(010)-oriented Ir5Pt surface in #65, slab thickness = 11.6 Å; HSEsol; work function: 5.86 eV
(110)-oriented AgAl5Ni4 surface in #123, slab thickness = 6.1 Å; BEEF-vdW; work function: 4.85 eV
(100)-oriented Co2NiTa surface in #119, slab thickness = 5.4 Å; vdW-DF-cx; work function: 4.29 eV
Ir2MgZn6, (11-20) film, ~7 Å slab cut parallel to {10-10} of the hexagonal parent structure, with Ag occupying the outermost Zn sites; r²SCAN; work function: 4.08 eV
(10-10)-oriented C14 V2Zr surface, slab thickness = 4.5 Å; vdW-DF2; work function: 3.02 eV
(001)-oriented Fe3Ni8 surface in #12, slab thickness = 8.6 Å; GGA-PBEsol; work function: 4.49 eV
(010)-oriented Au3In5Sb surface in #44, slab thickness = 7.0 Å; BEEF-vdW; work function: 4.14 eV
BaSr, (001) film, ~10 Å thick; r²SCAN; work function: 2.41 eV
(010)-oriented NTiZr2 surface in #71, slab thickness = 4.1 Å; vdW-DF-C09; work function: 2.77 eV
RhRuTiZn, (110) film, thickness ~9 Å, Ag replacing the outermost Rh atoms; r²SCAN; work function: 4.75 eV
Y6PSe3S2 in C2/m, (010) surface, 17.7 Å film; HSE; work function: 2.42 eV
(100)-oriented N5Ti4 surface in #87, slab thickness = 9.9 Å; HSE (remark: doubtful); work function: 3.18 eV
(100)-oriented CuGaZn3 surface in #63, slab thickness = 6.4 Å; GGA-PBEsol; work function: 4.60 eV
(100)-oriented AuPd2Zr surface in #139, slab thickness = 4.0 Å; r²SCAN+SOC; work function: 4.59 eV
(100)-oriented AsCaIn surface in #129, slab thickness = 12.5 Å; DFT-LDA (remark: doubtful); work function: 4.03 eV
VPt3Zn2, (110) film, about 8 Å thick ({110} on the underlying tetragonal axes), with Au for the outermost Pt; r²SCAN (remark: doubtful); work function: 4.74 eV
Ti2TaGe6 in C222, (001) surface, 6.7 Å film; HISS; work function: 4.41 eV
(100)-oriented Ag8Y3 surface in #12, slab thickness = 9.1 Å; HSE; work function: 3.62 eV
Se2V in #194, sheet, 4 ML; r²SCAN (remark: doubtful); work function: 5.36 eV [expt.: Se2V (P-3m1): work function 5 eV (film, 1 layer, 300 K, synchrotron photoemission)]
Cr2W, (001) film, thickness ~13 Å, Mo replacing the outermost Cr atoms; r²SCAN; work function: 4.08 eV
(100)-oriented Al4Ni3Pt surface in #139, slab thickness = 6.2 Å; BEEF-vdW; work function: 4.94 eV
(110)-oriented FeGa5Ru4 surface in #123, slab thickness = 4.2 Å; r²SCAN (remark: doubtful); work function: 4.68 eV
(100)-oriented IrSiZr surface in #62, slab thickness = 13.0 Å; r²SCAN; work function: 4.84 eV
(110)-oriented NiRu4Zr5 surface in #123, slab thickness = 6.8 Å; HSE12s; work function: 4.17 eV
(100)-oriented CaGa2Ni2 surface in #139, slab thickness = 4.1 Å; HSE; work function: 2.89 eV
(100)-oriented Ni2Sb2Y surface in #129, slab thickness = 4.4 Å; GGA-PBEsol; work function: 4.32 eV
F4Pd in #64, sheet, 3 ML; DFT-LDA; work function: 9.44 eV
(10-10)-oriented Ga3RhSc2 surface in #194, slab thickness = 9.1 Å; r²SCAN+rVV10; work function: 3.59 eV
MgSc3Zn, (010) film, thickness ≈ 10 Å, indexed as {001} in the underlying tetragonal cell, Li substituted for the outermost Sc; HSE (remark: doubtful); work function: 3.15 eV
(010)-oriented AgLa2Si surface in #11, slab thickness = 6.6 Å; GGA-PBEsol; work function: 2.97 eV
Sr2ZnPAs, (100) film, about 14 Å thick (on the ordered crystal's own axes), with Sb for the outermost P; EV93; work function: 2.87 eV
Ti6Pb2O in P-3m1, (10-10) surface, 5.1 Å film; r²SCAN+rVV10; work function: 4.08 eV